First-principles data

r²SCAN gives C1 Hf3 K1 N4 Y1 (R-3m, no. 166) an average volume per atom of 14 Å³ per atom.
r2SCAN+rVV10 gives ordered Ta0.5Nb0.5As (Imm2, no. 44) an average volume per atom of 17 Å³ per atom.
r²SCAN gives ErScNb2Ru4 (P4/mmm) a shear modulus G of 87 GPa and an E of 228 GPa.
r²SCAN predicts that the (131) surface of Y3AlPo6 (Cmc21) has a surface energy of 0.4 J m⁻².
DD-r2SCANH with spin-orbit coupling predicts that Ag1 As2 Li1 Th1 (P3m1, no. 156) has an Eg^dir − Eg (DD-r2SCANH) of 0.47 eV.
r²SCAN predicts that rhombohedral LaAlO3 (R-3c) (temperature: 300) has a phonon thermal conductivity along the c axis at 300 K from r2SCAN Boltzmann transport calculations of 11.27 W/mK. Experimentally, it has a thermal conductivity of 11.5 W/(m K) (295 K, dc heated bar).
r²SCAN gives the (100) surface plane of Ba2 O8 Pb3 (C2/m, no. 12) a surface energy of 0.6 J m⁻².
r²SCAN gives scandium metaphosphate (Cc, no. 9) a magnetic moment per atom of 0.0 Bohr magnetons per atom.
r²SCAN predicts that IrGe (P63/mmc) has a ρ_calc of 13.60 g/cm^3, an energy relative to competing phases of 59 meV atom⁻¹, an atomization energy per atom of 5.78 eV per atom and a D(EF) of 0.34 per eV per atom.
G₀W₀@r2SCAN predicts that TaWC2 (P-6m2) has a hot-electron lifetime at 2 eV (G0W0) of 9.2 fs, a G0W0 electron inelastic mean free path at 2 eV of 5.3 nm, a G0W0 electron inelastic mean free path at 5 eV of 1.5 nm, an inelastic lifetime τ of 2 eV holes in the G0W0 approximation of 6.9 fs and a hole λ_inel (2 eV, G₀W₀) of 2.4 nm.
r2SCAN with the gap of HSE06, with independent particles gives α-MnS (Fm-3m) an extinction coefficient k of the film at 193 nm of 1.49 and a n_film(193 nm) of 2.34.
a device simulation on DFT inputs gives As1 In3 P2 (Imm2, no. 44) (wavelength: 670, thickness: 2000, diameter: 20, bias: 3, gap: HSE06, bands: semilocal, electron mobility: 15000) (remark: with an input set by hand) a μe in the photodiode of 15000 cm²/(V s).